Calculations on cubic AlRuBa₂O₆ [Fm3̄m, cubic] (+4.5% shear strain between [110] and [001]) with SevenNet-l3i5 (machine-learned potential) (remark: not the ground state; without LO-TO splitting) yield a top zone-centre optical mode of 681 cm-1. Calculations on chalcopyrite magnesium germanium arsenide with r2SCAN yield a max. Γ phonon freq. (computed cell) of 293.3 cm-1. With HSE03, we obtain for hexagonal Sn₂Cu₂Ag [P6̄m2, hexagonal] (on the lattice of PdCu2Sn2) a DOS near EF (about ±0.2 eV) of 0.324 states/eV per atom. With SOGGA11, we obtain for Rb2NaAuO [P4/mmm] a min. optical phonon freq. at Γ (imag. as negative) of -130.7 cm-1. With r2SCAN, we obtain for tetragonal ZnBaAsF [P4/nmm, tetragonal] (remark: doubtful) a κL,c(300 K) of 3.627 W/m-K. With r2SCAN, we obtain for SrFe2O6 [P-31m] (remark: not the ground state) a formation energy from the elements of -1.76 eV per atom. Calculations on hexagonal HfN (hafnium nitride) [P6₃/mmc, hexagonal] with WC yield a calculated electronic band gap of 0.00 eV. When HfN (Fm-3m) is measured, the band gap is 0 eV (a metal, no gap). Calculations on Sr2SnSe3 [P-3m1] with vdW-DF-cx yield a harmonic mean of the directional hole effective masses of 0.406 mₑ. Calculations on B2 CoAl [Pm-3m] (+1.2% shear strain between [110] and [001]) with LDA yield a DOS near EF (about ±0.2 eV) of 0.506 states/eV per atom, an average vF of 3.093 10⁵ m/s, an energy difference ΔE with respect to the unstrained lattice of 0.804 meV atom⁻¹ and a τ of 1.965 GPa. Calculations on monoclinic RhCoTa [C2/m, monoclinic] with PBEsol yield a Debye temperature ΘD from the average sound velocity of 374.4 K. Calculations on ZrTiNb2N2 [Pm] with HISS yield a DOS near EF (about ±0.2 eV) of 0.242 states/eV per atom. With PBEsol, we obtain for rhombohedral Sc₂N [R3̄m, rhombohedral] an orientationally averaged ρλ figure of merit of 14.55 10⁻¹⁶ Ω m², a basal-plane resistivity scaling figure of merit (ρ0λ) of 10.96 10⁻¹⁶ Ω m², a c-axis resistivity–mean free path product of 42.17 10⁻¹⁶ Ω m², a relative energy vs. the P63mc polymorph of 3.47 meV atom⁻¹, a VRH Poisson's ratio of 0.297 and a polycrystalline longitudinal sound velocity of 6.763 km/s. With PBEsol, we obtain for tetragonal HfSiO₄ (hafnium silicate) [I4₁/a, tetragonal] (on the lattice of TiSiO4) (remark: without LO-TO splitting) a top zone-centre optical mode of 998 cm-1. In experiments on unstrained HfSiO4 (I41/amd), the highest zone-centre phonon is 1022 cm⁻¹ (powder, Raman spectroscopy). Calculations on monoclinic SnWS₂Te₂ [C2, monoclinic] with r2SCAN yield a cell volume per atom of 38.0 Å³/atom. Calculations on cubic gallium nitride (+2.25% uniaxial strain along [111]) with revPBE0 yield a calculated electronic band gap of 3.54 eV. As measured, unstrained GaN (zincblende, F-43m) has a band gap of 3.3 eV (0 K, direct). With GLLB-SC, we obtain for MgZnO2 [P-6m2] a calculated electronic band gap of 3.06 eV. Experiment gives Mg0.5Zn0.5O (alloy) a band gap of 4.5 eV (film). With Stillinger-Weber (force field), we obtain for rhombohedral Zn₃CdSe₂Te₂ [R3m, rhombohedral] (+1.5% uniaxial strain along [11-20]) a cell volume per atom of 26.8 Å³/atom. With vdW-DF3-opt2, we obtain for tetragonal PdCoNb₄Ti₆ [I4/mmm, tetragonal] a cell volume per atom of 16.0 Å³/atom. Calculations on tetragonal ZrYAs [I4/mmm, tetragonal] with HSE06 yield a cell volume per atom of 21.9 Å³/atom. Calculations on PtAsO2F6 [Cmmm] with rVV10 yield a DOS near EF (about ±0.2 eV) of 0.544 states/eV per atom, a spin polarization around the Fermi energy of -79.19 % and a largest local magnetic moment (spin contribution) of 0.343 μB. With PBEsol, we obtain for tetragonal PtCoSi₄ [P4/mmm, tetragonal] a max. Γ phonon freq. (computed cell) of 443.6 cm-1. With BEEF-vdW, we obtain for hexagonal Sb2Te [P-3m1] (+1% biaxial strain in the (0001) plane) (remark: without LO-TO splitting) a top zone-centre optical mode of 165 cm-1. When Sb2Te (P-3m1) is measured, the highest zone-centre phonon is 162 cm⁻¹ (film, Raman at room temperature). Calculations on CuY2S3 [P-3m1] with SevenNet-l3i5 (machine-learned potential) (remark: without LO-TO splitting) yield a top zone-centre optical mode of 292 cm-1. Calculations on rhombohedral BiTaNa₂O₆ [R3, rhombohedral] with HSE06 yield a calculated electronic band gap of 2.75 eV.